Computed values

AlBiPAs (space group R3m) by r2SCAN meta-GGA -> formation enthalpy -0.15 eV per atom
cubic PbCsBr3 (space group Pm-3m), [111] axis strained uniaxially by -0.8% by PBE+D3(BJ) -> theoretical bandgap 1.52 eV
hcp Co, (0001) plane strained biaxially by +2.4% by DFT (PBEsol) -> density of states within about 0.2 eV of the Fermi energy 0.862 states/eV per atom, electron spin polarization in an energy window around EF -62.43 %, largest atomic spin magnetic moment 1.608 Bohr magnetons, strain energy per atom 17.33 meV per atom, average of the two in-plane principal stresses (tension taken as positive) 10.96 GPa; vs experiment: unstrained Co (P63/mmc): ordered moment = 1.71 μB (powder, for Co)
Sb2S3, two-dimensional crystal, biaxial in-plane strain ε = +0.5% by DFT (PBEsol) -> ionization potential 5.83 eV
Al3As2Sb (space group P3m1), (11-20) plane strained biaxially by -1.5% by PET-OMat-S+D3(BJ) (machine-learned potential) -> volume 24.3 A^3/atom
GaYN2 (space group P3m1) by r2SCAN meta-GGA -> crystal density 5.218 g/cm³, mean nearest-neighbour distance 2.027 angstrom, a-axis length 3.538 angstrom, cell parameter along the c axis 5.480 angstrom, mean Y-site bond distance (CN = 4) 2.207 angstrom
PbCl2-type BaCl2 by PBE+D3(BJ) (remark: without LO-TO splitting) -> maximum zone-center phonon frequency (no LO-TO splitting) 203 1/cm
β-BiI, (100) plane strained biaxially by +2.4% by r2SCAN+D3(BJ) -> electron band mass 0.19 m_0; vs experiment: BiI (C2/m): electron mass = 0.15 m_e (2.6e+18 carriers per cm³, in the basal plane, Shubnikov-de Haas cyclotron mass)
Sc2SSe2 (space group P-6m2) by MACE-MPA-0 (machine-learned potential) -> elastic modulus C44 10.25 GPa
ordered Sn0.125Ge0.875 (space group R3m), (0001) plane strained biaxially by -1.5% by MACE-MPA-0 (machine-learned potential) -> volume 24.3 A^3/atom
TbInAs (space group P-6m2) by MACE-MPA-0 (machine-learned potential) -> volume 24.2 A^3/atom
W3Ta2N5 (space group P-6m2) by DFT (PBE) -> a-axis length 2.908 angstrom, cell parameter along the c axis 14.48 angstrom, crystal density 15.40 g/cm³, mean nearest-neighbour distance 2.206 angstrom, minimum distance from Ta to its nearest neighbors 2.219 angstrom, largest Ta–ligand distance in the first coordination shell 2.225 angstrom